Calculated properties

r2SCAN+SOC run on Ag6HgGa [P4/mmm, No. 123] finished: formation energy = 0.01 eV per atom
PBEsol run on MnHfSb2 [P-3m1, No. 164] finished: longitudinal wave velocity of the polycrystalline aggregate = 3.843 km/s, polycrystalline shear wave velocity = 2.249 km/s, elastic Debye temperature θD = 267.7 K
HSE06 run on ordered Mg0.5Hg0.5PbP2 [I-4, No. 82], on the lattice of MgHgSn2P4 finished: computed smallest direct gap = 0.581 eV
GW (G0W0 from HSE06) run on CsSbN2 [Fd-3m, No. 227], at 1 GPa finished: computed smallest direct gap = 2.145 eV
revPBE0 run on NiPbBr6 [R-3] finished: computed E_gap = 1.30 eV
PBEsol run on Rb3SiH7 [P4/mbm, No. 127] finished: mh* (harmonic average over directions) = 0.931 mₑ
PBEsol run on aluminum titanate (Al2TiO5) [Pnnm, No. 58], +2% biaxial strain in the (010) plane finished: average in-plane normal stress (+ tensile, − compressive) = 5.178 GPa
HSE06+D3(BJ) run on Bi2In2Sb2S9 [C2/m, No. 12] finished: computed E_gap = 1.13 eV
HSE06 run on vanadium monotelluride (VTe) [Cmcm, No. 63], +2% biaxial strain in the (001) plane, other dimensions held finished: computed E_gap = 0.45 eV
LDA run on C26H17F2NO4 [P-1, No. 2] finished: computed smallest direct gap = 2.799 eV
r²SCAN run on Ag2CuSnTe4 [Ama2, No. 40] finished: formation energy = -0.15 eV per atom
HSE06 run on NiBi2O6 [P42/mnm], no spin finished: computed E_gap = 0.00 eV
PBEsol run on PdFe2CoNi [P4mm] finished: computed E_gap = 0.00 eV
PET-OMat-S (machine-learned potential) run on NdZnIn3 [I4mm, No. 107] (remark: without LO-TO splitting) finished: ω_max(Γ) = 215 1/cm
MEAM (force field) run on Fe3Ni5 [R-3m, No. 166] finished: elastic stiffness coefficient c44 = 57.35 GPa, Poisson's ratio (Voigt–Reuss–Hill average) = 0.325, longitudinal wave velocity of the polycrystalline aggregate = 5.742 km/s, polycrystalline shear wave velocity = 2.927 km/s, elastic Debye temperature θD = 434.7 K
HSE06+D3 run on C4H12Si [Pnma, No. 62], at 6 GPa finished: V/N = 6.8 Å³ per atom
vdW-DF-cx run on Ru3Ge [P6_3/mmc, No. 194] finished: near-Fermi-level density of states (DOS, window half-width ≈ 0.2 eV) = 1.510 states/eV per atom
PET-OMAD-S (machine-learned potential) run on HfNb4 [C2/m, No. 12], on the lattice of TiNb4 finished: VRH shear modulus G = 23.79 GPa, modulus of elasticity (Hill average) = 67.98 GPa, Poisson's ratio (Voigt–Reuss–Hill average) = 0.429, longitudinal wave velocity of the polycrystalline aggregate = 4.250 km/s, polycrystalline shear wave velocity = 1.500 km/s, elastic Debye temperature θD = 196.3 K
PBEsol run on ordered Si0.125Ge0.875 [P-4m2, No. 115], +1.5% uniaxial strain along [001] finished: E_strained − E_unstrained = 1.512 meV/atom, uniaxial stress σ (positive in tension) = 1.458 GPa
mBEEF run on CdSiCl6 [R-3, No. 148] finished: formation energy = -1.11 eV per atom
PET-OMat-S (machine-learned potential) run on tetragonal cesium superoxide, +1.2% biaxial strain in the (001) plane finished: V/N = 25.3 Å³ per atom; vs measured: unstrained CsO2 (I4/mmm): volume = 24.55 Å³/atom (diffraction)
r²SCAN run on scheelite-type lutetium orthovanadate, +2.4% uniaxial strain along [100], other dimensions held finished: conduction-band effective mass = 2.26 mₑ
LDA run on NaBrF2 [R-3m, No. 166], at 10 GPa finished: mh* (harmonic average over directions) = 0.773 mₑ
vdW-DF2 run on Hf2Fe6B [Fm-3m] finished: V/N = 12.8 Å³ per atom
DD-r2SCANH run on strontium indium sulfide (SrIn2S4) [I422, No. 97] finished: computed E_gap = 3.88 eV
mBJ run on Zr2N2Te [Immm, No. 71] (remark: doubtful) finished: conduction-band effective mass = 0.44 mₑ
HSE06 run on Cs3MoO3Br3 [R3, No. 146] finished: V/N = 31.6 Å³ per atom
HSE06 run on Ruddlesden-Popper Ba2SnO4 [I4/mmm], +2% uniaxial strain along [110], other dimensions held finished: energy at which optical absorption first reaches 10 per micrometre = 5.231 eV, power reflection coefficient at 589 nm = 9.969 %, real part of the complex refractive index at 589 nm = 1.923, optical extinction coefficient at a wavelength of 589 nm = 0.000, real part of the complex refractive index at 193 nm = 2.342, optical extinction coefficient at a wavelength of 193 nm = 0.373
rVV10 run on Hf6CoSe2 [P-62m, No. 189], +2.4% uniaxial strain along [1-100] finished: near-Fermi-level density of states (DOS, window half-width ≈ 0.2 eV) = 0.574 states/eV per atom, E_strained − E_unstrained = 4.780 meV/atom, uniaxial stress σ (positive in tension) = 3.253 GPa
PBEsol run on Sr3MoO6 [P2_1/c, No. 14] finished: conduction-band effective mass = 0.97 mₑ
MGGAC run on güggenite (MgCu2O3), +4.5% shear strain between [001] and [010] finished: near-Fermi-level density of states (DOS, window half-width ≈ 0.4 eV) = 0.353 states/eV per atom
rVV10 run on GaOBr [Pmmn] finished: V/N = 18.3 Å³ per atom